DFT results

Q: What does PBE+D3(BJ) give for rhombohedral Sb2SSeTe (space group #160) (-2.25% biaxial strain in (0001), no Poisson relaxation)?
A: The E(ε) − E(0) is 10.86 meV atom⁻¹ and the average in-plane stress (tensile positive) is -2.980 GPa.

Task: estimate the rev-vdW-DF2 result for tetragonal ZnSnO2 (space group #99) (at 1.5 GPa).
Answer: calculated band-gap energy 1.30 eV

Q: What does PBE give for AlNbC2 (space group R-3m)?
A: The V/N is 10.5 Å3/atom.

Q: What does PBE give for rhombohedral Y2ScAlN4 (space group #166) ((10-10) in-plane biaxial strain of +0.5%)?
A: The E(ε) − E(0) is 0.638 meV atom⁻¹ and the average in-plane stress (tensile positive) is 1.678 GPa.

Q: What does rev-vdW-DF2 give for monoclinic SnMoTe4 (space group #10)?
A: The formation energy per atom is -0.08 eV per atom.

Task: estimate the PBE result for cubic YAuCu4 (space group #216).
Answer: formation energy per atom -0.34 eV per atom

Task: estimate the PBE result for a free-standing 2D crystal of ordered Sc2S1.5Se1.5.
Answer: formation energy per atom -1.75 eV per atom

Q: What does SevenNet-l3i5+D3(BJ) (machine-learned potential) give for orthorhombic Cu2InAlO4 (space group #44) ((100) in-plane biaxial strain of -2%)?
A: The V/N is 11.6 Å3/atom.

Q: What does PBE give for orthorhombic ordered Mo0.5W0.5O3 (space group #38) ((001) in-plane biaxial strain of -0.8%)?
A: The calculated Eg (direct) is 1.570 eV.

Q: What does LDA give for cubic gallium(II) sulfide (space group #225)?
A: The V/N is 17.3 Å3/atom.
Experimentally, GaS (P63/mmc) has a volume of 21.57 Å³/atom (diffraction).

Task: estimate the MACE-MPA-0 (machine-learned potential) result for rhombohedral Ag3Cu2CoSn2 (space group #160).
Answer: lowest zone-centre optic mode frequency (negative when imaginary) 23.84 cm-1

Q: What does WC give for galena (PbS) (space group Fm-3m)?
A: The calculated band-gap energy is 0.38 eV.
Experiment gives it a band gap of 0.4 eV (bulk).